First-principles data

Formula & Symmetry & Case & Functional & Remark & Result & experiment \\
\hline
WC-type VN & - & - & derived from r2SCAN and from the RPA on formation and cohesion (on PBEsol's orbitals) & - & random-phase approximation energy of formation relative to the DFT value 0.20 eV atom⁻¹ & - \\
KAgPdF$_6$ & P312, #149 & - & DFT (r2SCAN) & - & magnetic moment per atom 0.00 μB per atom & - \\
CsCo$_3$S$_4$ & Ima2, #46 & - & DFT (r2SCAN) & - & crystal density 3.47 g/cm³; energy above the lowest-energy combination of other phases 56 meV per atom; cohesion energy 4.00 eV atom⁻¹ & - \\
TiV$_2$O$_4$ & Fd$\bar{3}$m, #227 & - & r2SCAN+U & - & computed min. direct gap 1.38 eV & - \\
Rh & Fm$\bar{3}$m, #225 & - & DFT-PBE & - & volume per atom 14.0 A^3/atom & volume 13.75 Å³/atom (diffraction) \\
K$_3$P & P6$_3$/mmc, #194 & - & evGW0 & - & computed band gap E$_g$ 1.18 eV & - \\
CrGeO$_4$ & I4$_1$md, #109 & - & hybrid DFT (HSE06) & - & formation enthalpy -1.78 eV atom⁻¹ & - \\
3R-ZrCl$_2$ & - & - & r2SCAN+rVV10 & - & crystal density 4.19 g/cm³; energy above the lowest-energy combination of other phases -103 meV per atom; cohesion energy 4.91 eV atom⁻¹ & - \\
EuGaAlS$_4$ & Ama2, #40 & - & DFT (r2SCAN) & the magnetic order is undecided & maximum on-site magnetic moment 6.89 μ_B; J$_s$ 0.50 T; E(lowest non-FM order) − E(FM) 0.0 meV per magnetic atom & - \\
KV$_3$O$_5$ & P$\bar{1}$, #2 & - & r2SCAN+U & - & formation enthalpy -2.41 eV atom⁻¹ & - \\
Pd$_3$Mo$_2$Cl$_{12}$ & P2/m, #10 & - & r2SCAN+U+rVV10 & - & formation enthalpy -0.88 eV atom⁻¹ & - \\
IO$_2$ & P2$_1$/c, #14 & - & r2SCAN+rVV10 & - & volume per atom 15.8 A^3/atom & volume 16.22 Å³/atom (298 K, diffraction) \\
Cs$_5$InSn$_3$ & P2$_1$/m, #11 & - & DFT (r2SCAN) & - & formation enthalpy -0.30 eV atom⁻¹ & - \\
LaMgAuSb$_2$ & P3m1, #156 & - & hybrid DFT (HSE06) & - & computed min. direct gap 0.96 eV & - \\
NaNi2BeAs & I4/mmm & - & r2SCAN+rVV10 & - & volume per atom 13.6 A^3/atom & - \\
Co$_3$Sb$_4$O$_6$F$_6$ & I$\bar{4}$3m, #217 & - & DFT (r2SCAN) & - & crystal density 5.30 g/cm³; energy above the lowest-energy combination of other phases 18 meV per atom; cohesion energy 4.25 eV atom⁻¹ & - \\
TlCoCl3 & P63/mmc & double counting: following, kelvin: 600 & PBEsol+DMFT at 600 K, paramagnetic & - & DMFT band gap in the paramagnetic phase 3.2 eV; largest PM-state long-lived site magnetic moment along one axis calculated with DMFT 2.9 μ_B; largest DMFT instantaneous on-site magnetic moment (z component) 2.88 μ_B & - \\
HfNbRh$_4$B$_4$ & P1, #1 & - & DFT (r2SCAN) & - & compression modulus 257 GPa & - \\
Li$_6$VCl$_8$ & Fm$\bar{3}$m, #225 & - & DFT-PBE & - & formation enthalpy -1.72 eV atom⁻¹ & - \\
TmMn4Ge2 & R-3m & - & DFT (r2SCAN) & 4f levels left out & computed band gap E$_g$ 0.00 eV & - \\
TaCl$_4$ & C2/m, #12 & - & DFT (r2SCAN) & - & magnetic moment per atom 0.00 μB per atom & - \\
Rb2NaCrF6 & Fm-3m & - & r2SCAN+U & - & computed min. direct gap 4.10 eV & - \\
CdZrF$_6$ & R$\bar{3}$, #148 & - & r2SCAN+U & - & total (electronic + ionic) dielectric constant 6.3 & - \\
TiNbRu$_2$ & P4/mmm, #123 & - & DFT-PBE & - & compression modulus 225 GPa & - \\